Calculated properties

## beta-GaSe (P63/mmc), As substituting for Se, 1 in 16
PBE+D4 results
theoretical widest gap near the Fermi level: 0.412 eV
theoretical gap between filled and empty levels: 0.000 eV
measured: undoped GaSe (hexagonal, P63/mmc): band gap 2.09 eV

## ordered GeS0.5Se0.5 (#31), S-site Cl, 25% Cl doping
rev-vdW-DF2 results
theoretical widest gap near the Fermi level: 0.355 eV
theoretical gap between filled and empty levels: 0.000 eV
measured: undoped GeS0.5Se0.5 (alloy, Pnma): band gap 1.28 eV (optical absorption)

## hexagonal LaCl3 (P63/m), neutral O interstitial, 24-atom cell
DFT (PBEsol) results
theoretical widest gap near the Fermi level: 3.287 eV
theoretical gap between filled and empty levels: 3.287 eV
measured: undoped LaCl3 (P63/m): optical gap 6.53 eV (10 K, luminescence excitation spectrum)

## 3C-carborundum
DFT (LDA) results
theoretical widest gap near the Fermi level: 1.319 eV
theoretical gap between filled and empty levels: 1.319 eV
measured: band gap 2.4 eV (3C, 300 K)

## copper zinc tin sulfide (Cu2ZnSnS4) (#82), Cu-site Mn (site 2 of 2), 25% Mn-doped, under -0.8% (001) epitaxial strain
hybrid DFT (HSE06) results
remark: doubtful: the moment doesn't fit the electron count, so bands are partly filled on this k-mesh
theoretical widest gap near the Fermi level: 0.721 eV
theoretical gap between filled and empty levels: 0.000 eV
net spin moment of the cell: 4.25 μB
largest spin moment on one atom: 4.303 μB

## Al2ScN3 (#71), neutral vacancy on the Al sublattice, 30 atoms/cell
DFT (LDA) results
theoretical widest gap near the Fermi level: 1.425 eV
theoretical gap between filled and empty levels: 0.000 eV

## ordered Ge0.5Si0.5O2 (#65), O-site F (next to 2 Ge and 1 Si), on 1 of 16 sublattice sites
DFT (PBE) results
theoretical widest gap near the Fermi level: 1.842 eV
theoretical gap between filled and empty levels: 0.000 eV

## AlYIn2N4 (#6), Y-site Zn, on 1 of 4 sublattice sites
DFT (PBE) results
theoretical widest gap near the Fermi level: 0.997 eV
theoretical gap between filled and empty levels: 0.000 eV

## ZnSc2GeO6 (#146), O-site F (4-fold site), 4.17% F doping
DFT (PBE) results
theoretical widest gap near the Fermi level: 1.968 eV
theoretical gap between filled and empty levels: 0.129 eV

## vacancy-ordered double perovskite cesium hexachlorotellurate (#225), Te-site In, on 1 of 4 sublattice sites
DFT (PBEsol) results
theoretical widest gap near the Fermi level: 2.620 eV
theoretical gap between filled and empty levels: 0.000 eV
measured: undoped Cs2TeCl6 (Fm-3m): optical gap 2.51 eV (powder, optical absorption edge)

## FeCrO3 (#148), Fe-site Ni, on 1 of 8 sublattice sites
DFT (r2SCAN) results
theoretical widest gap near the Fermi level: 0.840 eV
theoretical gap between filled and empty levels: 0.000 eV
measured: undoped FeCrO3 (alloy, R-3c): band gap 1.67 eV (diffuse reflectance at room temperature)

## ordered Mg0.5Zn0.5Sn0.5Ge0.5O3 (#146), Mg-site In, on 1 of 4 sublattice sites
DFT (PBE) results
theoretical widest gap near the Fermi level: 1.994 eV
theoretical gap between filled and empty levels: 0.000 eV

## wurtzite MgO (P63mc), neutral O vacancy, 36-atom cell
DFT (PBE) results
theoretical widest gap near the Fermi level: 2.176 eV
theoretical gap between filled and empty levels: 2.176 eV
measured: undoped MgO (rock-salt, Fm-3m): band gap 7.8 eV (approximate)

## HfSiC2 (P3m1)
vdW-DF-cx results
theoretical widest gap near the Fermi level: 1.078 eV
theoretical gap between filled and empty levels: 1.078 eV

## quartz (silicon dioxide) (#152), Si-site Ge, on 1 of 9 sublattice sites
DFT (PBEsol) results
theoretical widest gap near the Fermi level: 4.959 eV
theoretical gap between filled and empty levels: 4.959 eV
measured: undoped SiO2 (quartz, P3121): band gap 9.0 eV (approximate)

## kyawthuite (bismuth antimonate) (#15)
HSE06@PBE results
theoretical widest gap near the Fermi level: 4.317 eV
theoretical gap between filled and empty levels: 4.317 eV